Calculated properties

rhombohedral GaBAs$_{2}$ [R3m], -1.5% biaxial strain in the (0001) plane
functional: GGA-PBEsol
elastic tensor component C$_{44}$: 55.32 GPa
elastic strain energy: 5.987 meV/atom
mean in-plane stress σ$_{∥}$ (positive = tensile): -3.314 GPa
ν$_{H}$: 0.243
v$_{L}$ (polycrystal): 5.828 km s⁻¹
isotropic aggregate V$_{S}$: 3.395 km s⁻¹

rock salt calcium monoselenide, +2% uniaxial strain along [001]
functional: GGA-PBE
average volume per atom: 26.8 A^3/atom

trigonal HfNbSi [P3m1]
functional: GGA-PBEsol
average volume per atom: 18.5 A^3/atom

tetragonal YLuNi$_{2}$Sb$_{2}$ [P$\bar{4}$m2]
functional: GGA-PBEsol
mass density: 8.585 g cm⁻³
average nearest-neighbor distance ⟨d$_{NN}$⟩: 2.693 Å
Lu–neighbour distance averaged over the 4 closest atoms: 2.684 Å
Y–neighbour distance averaged over the 4 closest atoms: 2.710 Å

NaCl-type strontium monotelluride, +1.2% biaxial strain in the (110) plane
functional: GGA-PBE
remark: doubtful
CBM effective mass: 0.36 m_e

rock-salt PbTe [Fm-3m]
functional: LDA
v$_{L}$ (polycrystal): 3.228 km s⁻¹
isotropic aggregate V$_{S}$: 1.863 km s⁻¹
θ$_{D}$ from the mean sound velocity: 192.2 K
measured: longitudinal speed of sound 2900 m/s (NaCl type), transverse speed of sound 1559 m/s, Debye temperature 130 K (calorimetric, average over 20-260 K)

wurtzite Si$_{0.5}$Ge$_{0.5}$, +3.6% biaxial strain in the (0001) plane
functional: GGA-PBEsol
elastic tensor component C$_{44}$: 42.34 GPa
elastic strain energy: 31.34 meV/atom
mean in-plane stress σ$_{∥}$ (positive = tensile): 6.120 GPa
ν$_{H}$: 0.174
v$_{L}$ (polycrystal): 5.879 km s⁻¹
isotropic aggregate V$_{S}$: 3.692 km s⁻¹

hcp Zn [P63/mmc]
functional: r²SCAN
c-axis resistivity due to electron-phonon scattering at room temperature: 11.86 μΩ-cm
EPC constant λ: 0.711
electronic mean free path at room temperature: 10.70 nm
measured: resistivity 6.1 μΩ cm (single crystal, along c), electron–phonon coupling constant 0.38 (by McMillan's formula, from measured Tc with mu* = 0.13)

rhombohedral Ca$_{2}$N (calcium subnitride) [R$\bar{3}$m]
functional: r²SCAN
DOS within ~0.2 eV of E$_{F}$: 0.261 states/eV per atom
mean magnitude of the group velocity on the Fermi surface: 5.283 10⁵ m/s
orientationally averaged unscreened plasma frequency: 2.820 eV
ħω_p,ab: 3.397 eV
Drude plasma frequency for light polarized along c: 0.881 eV
direction-averaged resistivity scaling figure of merit (ρ$_{0λ}$): 32.50 10⁻¹⁶ Ω m²
measured: plasma energy 2.78 eV (Drude-Lorentz fit to reflectivity)

3C-carborundum, at 6 GPa
functional: GGA-PBEsol
hole conductivity effective mass (directional harmonic mean): 0.500 m_e
measured: SiC (3C, F-43m) at ambient pressure: hole mass 0.45 m_e

perovskite-type YRh$_{3}$B [Pm$\bar{3}$m]
functional: GGA-PBEsol
computed bandgap: 0.00 eV
measured: band gap 0 eV (a metal, no gap)

beta-SrCN2 [R-3m], +1.6% biaxial strain in the (0001) plane, other dimensions held
functional: mBJ
computed bandgap: 5.58 eV

γ-TiAl [P4/mmm]
functional: GGA-PBEsol
θ$_{D}$ from the mean sound velocity: 564.2 K

trigonal PtCuAl$_{3}$ [P3m1], on the lattice of NiCuAl3
functional: r²SCAN
ρλ along the c-axis: 19.01 10⁻¹⁶ Ω m²

zinc blende gallium monoarsenide [F$\bar{4}$3m], +1.2% uniaxial strain along [110]
functional: LDA
elastic strain energy: 1.107 meV/atom
longitudinal stress in uniaxial tension (+) or compression (−): 1.400 GPa

tetragonal ordered Sc$_{0.5}$In$_{0.5}$N [P4/mmm]
functional: r²SCAN
ΔE$_{f}$: -1.03 eV per atom

tetragonal ordered HgSe$_{0.25}$Te$_{0.75}$ [P$\bar{4}$m2]
functional: PET-OMAD-S (machine-learned potential)
ΔE$_{f}$: -0.15 eV per atom

cubic W$_{3}$Ag [Pm$\bar{3}$m]
functional: r²SCAN
ρ(300 K): 12.7 μΩ-cm

brucite MgH2O2 [P-3m1]
functional: HSE06@PBE
computed bandgap: 6.37 eV

fluorite-type PtGa2 [Fm-3m], at 4 GPa
functional: GGA-PBEsol
EPC constant λ: 0.670
electronic mean free path at room temperature: 7.837 nm

B2 caesium chloride, at 6 GPa
functional: GGA-PBEsol
computed bandgap: 4.81 eV
measured: CsCl (Pm-3m) at ambient pressure: band gap 8.3 eV

cubic Na$_{2}$Te (disodium telluride) [Fm$\bar{3}$m], at 3 GPa
functional: GGA-PBEsol
a: 6.966 Å
mass density: 3.411 g cm⁻³
average nearest-neighbor distance ⟨d$_{NN}$⟩: 3.016 Å
min. Na–1NN distance: 3.016 Å
largest Na–ligand distance in the first coordination shell: 3.016 Å
volumetric change: -10.83 %
measured: Na2Te (Fm-3m) at ambient pressure: density 2.9 g/cm³; Na2Te (antifluorite, Fm-3m) at ambient pressure: a = 7.329 Å

sinoite (disilicon dinitride oxide)
functional: LDA
average volume per atom: 11.8 A^3/atom
measured: volume 11.76 Å³/atom (diffraction)

tetragonal AlB$_{2}$N$_{3}$ [I$\bar{4}$m2], +1% biaxial strain in the (100) plane, other dimensions held
functional: HSE06@PBE
computed bandgap: 4.46 eV

tetragonal LiBePS$_{4}$ [I$\bar{4}$]
functional: PET-OMat-S (machine-learned potential)
frequency of the lowest Γ-point optical mode (negative values denote imaginary frequencies): 110.8 1/cm
directionally averaged lattice thermal conductivity κ$_{L}$ at room temperature: 7.129 W/m·K
lattice thermal conductivity κ$_{⊥}$ (normal to c) at room temperature: 7.043 W/m·K
c-axis phonon thermal conductivity κ$_{ph}$ at room temperature: 7.300 W/m·K
mean κ$_{lat}$ of the monoisotopic crystal at room temperature: 7.182 W/m·K

NiCuSn2 [P-3m1]
functional: revPBE
ΔE$_{f}$: -0.03 eV per atom

rutile-type palladium difluoride [P4$_{2}$/mnm]
functional: GGA-PBE
average volume per atom: 14.2 A^3/atom
measured: volume 13.87 Å³/atom (diffraction)

rutile SnO2 [P42/mnm], +1.5% biaxial strain in the (001) plane
functional: AM05
hole conductivity effective mass (directional harmonic mean): 1.440 m_e
elastic strain energy: 4.572 meV/atom
mean in-plane stress σ$_{∥}$ (positive = tensile): 4.032 GPa

γ-CuTi-type ZrAg
functional: GGA-PBEsol
ΔE$_{f}$: -0.16 eV per atom

CuScO2 [R-3m], on the lattice of CuGaO2
functional: PET-OMAD-S (machine-learned potential)
elastic tensor component C$_{11}$: 300.4 GPa
elastic tensor component C$_{12}$: 157.4 GPa
elastic tensor component C$_{13}$: 188.8 GPa
elastic tensor component C$_{33}$: 580.6 GPa
elastic tensor component C$_{44}$: -7.60 GPa

B2 cobalt monoaluminide, +2% uniaxial strain along [001]
functional: r²SCAN
average volume per atom: 11.3 A^3/atom

rock salt lutetium monosulfide
functional: r²SCAN
EPC constant λ: 0.894
electronic mean free path at room temperature: 3.538 nm